DFT results

NiAg3 [P4/mmm] by EAM (force field) -> lowest optical-branch frequency at the BZ center (negative for an imaginary mode) 84.51 1/cm
CuAl2-type Ta2Ni [I4/mcm], +2% biaxial strain in the (100) plane, other dimensions held by SevenNet-l3i5 (machine-learned potential) (remark: without LO-TO splitting) -> highest-frequency Γ mode without LO–TO splitting 270 1/cm
1T-palladium diselenide [P-3m1], at 20 GPa by rev-vdW-DF2 -> average DOS within approximately ±0.2 eV of the Fermi level 0.405 states/eV per atom, mean magnitude of the group velocity on the Fermi surface 6.431 10⁵ m/s
Pt3Pd5 [R-3m], on the lattice of Pt3Ag5 by DFT (LDA) (remark: doubtful) -> average DOS within approximately ±0.2 eV of the Fermi level 2.279 states/eV per atom
CsLi2Cl3 [P-4m2] by PET-OMAD-S (machine-learned potential) -> maximum zone-centre vibrational frequency of the computational cell 390.7 1/cm
dhcp palladium [P63/mmc], +1.6% uniaxial strain along [11-20] by MEAM (force field) -> lowest optical-branch frequency at the BZ center (negative for an imaginary mode) 62.58 1/cm
CdZn4O2Te3 [R3m] by DFT (r2SCAN) -> density 5.857 g/cm^3, average nearest-neighbor distance 2.264 Å, length of lattice vector a 4.005 Å, c 48.28 Å, average distance from the O site to its 4 nearest neighbors 2.245 Å
In3GaSe4 [Cmcm] by SevenNet-0 (machine-learned potential) -> formation energy per atom -0.49 eV/atom
Cd2HgZnS4 [Amm2] by DFT-PBEsol -> theoretical E_gap 0.63 eV
Ca2HgGe [I4/mmm] by DFT (r2SCAN) -> maximum zone-centre vibrational frequency of the computational cell 215.2 1/cm
WMoIrAl [F-43m] by hybrid DFT (HSE06) (remark: without LO-TO splitting) -> highest-frequency Γ mode without LO–TO splitting 319 1/cm
K3Al2GaSb3H3 [Cm] by hybrid DFT (HSE06) (remark: doubtful: it includes the strain energy of another functional's geometry) -> mixing energy relative to KAlSbH and KGaSbH in the R3m structure 0.922 meV atom⁻¹
Pt2B [P63/mmc], +2.25% shear strain between [0001] and [11-20] by DFT-PBEsol (remark: without LO-TO splitting) -> highest-frequency Γ mode without LO–TO splitting 549 1/cm
SrZn2P2 [P-3m1], at 6 GPa by DFT-PBEsol (remark: without LO-TO splitting) -> highest-frequency Γ mode without LO–TO splitting 325 1/cm; vs measured: SrZn2P2 (P-3m1): highest zone-centre phonon 313 cm⁻¹ (film, Raman)
KH2N [P21/m] by DFT-PBEsol (remark: without LO-TO splitting) -> highest-frequency Γ mode without LO–TO splitting 3343 1/cm; vs measured: highest zone-centre phonon 3253 cm⁻¹ (powder, 295 K, ATR FT-IR)
rock-salt scandium mononitride [Fm-3m], -1.5% biaxial strain in the (110) plane by DFT-PBEsol (remark: without LO-TO splitting) -> highest-frequency Γ mode without LO–TO splitting 353 1/cm; vs measured: ScN (Fm-3m): highest zone-centre phonon 340.7 cm⁻¹ (film, spectroscopic ellipsometry)